Computed values

fluorite UO2
functional: LDA+U
largest single-site spin moment (m_max): 2.004 μB
measured: ordered moment 1.74 μB (fluorite, for U, 5 K)

SrMnTeO6 [P312]
functional: r2SCAN+rVV10
largest single-site spin moment (m_max): 2.629 μB

MgZrGe2O7 [C2], neutral H interstitial, 33-atom cell
functional: hybrid DFT (HSE06)
remark: doubtful: two programs disagree under PBEsol
largest single-site spin moment (m_max): 0.663 μB

nickel tungsten oxide (NiWO4) [C2/m]
functional: PBEsol+SOC
largest single-site spin moment (m_max): 1.544 μB
maximum absolute local orbital moment: 0.174 μB
measured: NiWO4 (P2/c): ordered moment 2.25 μB (single crystal, for Ni, single-crystal neutron diffraction)

potassium manganese hydride (K2MnH6) [Fm-3m], (110) surface, 8.6 Å film
functional: DFT (r2SCAN)
largest single-site spin moment (m_max): 2.568 μB

CrFe3Ir4 [I4/mmm], (100) surface, 7.5 Å film
functional: DFT (r2SCAN)
remark: doubtful
largest single-site spin moment (m_max): 3.164 μB

LiMnPO5 [P-1]
functional: PBEsol+SOC
largest single-site spin moment (m_max): 2.454 μB
maximum absolute local orbital moment: 0.027 μB

Cs4AuBr3 [Cmmm], Te substituting for Br (site 1 of 2), 1 in 12
functional: DFT (r2SCAN)
remark: doubtful: two programs disagree under PBEsol
largest single-site spin moment (m_max): 0.795 μB

Ca2FeO3Br [P4/nmm], sheet, 2 layers
functional: HSE06+D3(BJ)
remark: not the ground state
largest single-site spin moment (m_max): 4.027 μB

Ag2Cu3F8 [C2/m], (110) surface, 15.3 Å film
functional: HSE12s
largest single-site spin moment (m_max): 0.881 μB

wolframite-type GaTaO4, point defect H_O (next to 2 Ga and 1 Ta), 1 in 16
functional: DFT-PBEsol
remark: doubtful: differences from other cells or methods may come from unequal k-meshes, smearings or other settings
largest single-site spin moment (m_max): 0.221 μB

francium vanadium telluride (FrVTe2) [C2/c]
functional: DFT (r2SCAN)
largest single-site spin moment (m_max): 2.097 μB

BaCoSeSO8 [Cm]
functional: WC
largest single-site spin moment (m_max): 2.550 μB

CaMoSiO5 [C2/c], neutral Ca vacancy, 32-atom cell
functional: DFT (r2SCAN)
largest single-site spin moment (m_max): 0.800 μB

sodium cobalt oxide (Na3CoO2) [P42/mnm]
functional: r2SCAN+rVV10
largest single-site spin moment (m_max): 1.754 μB

RhFeNi2O6 [R3]
functional: r2SCAN-L
remark: doubtful: the moment doesn't fit the electron count, so bands are partly filled on this k-mesh
largest single-site spin moment (m_max): 2.400 μB